Computed values

rev-vdW-DF2 run on Na2PdBr6 in P-31m, #162 finished: mean atomic volume = 30.1 Å^3/atom
DFT (PBE) run on NaIn3 in Pm-3m, #221 finished: mean atomic volume = 26.5 Å^3/atom
DFT (r2SCAN) run on Au3Bi in Pm-3n, #223 finished: mean atomic volume = 20.9 Å^3/atom
DFT (PBE) run on CsK4Bi2I in P4/mmm, #123 finished: mean atomic volume = 52.3 Å^3/atom
DFT (r2SCAN) run on SrCu2O4 in Ibam finished: mean atomic volume = 13.8 Å^3/atom
r2SCAN+rVV10 run on Rb2HgTe2 in C2/m finished: mean atomic volume = 44.9 Å^3/atom
rev-vdW-DF2 run on BiCdO2I in I4mm, #107 finished: mean atomic volume = 20.8 Å^3/atom
DFT (r2SCAN) run on anatase-type ZrO2 in I41/amd finished: mean atomic volume = 14.3 Å^3/atom [experimental value: ZrO2 (P21/c): volume 11.73 Å³/atom (298 K, diffraction)]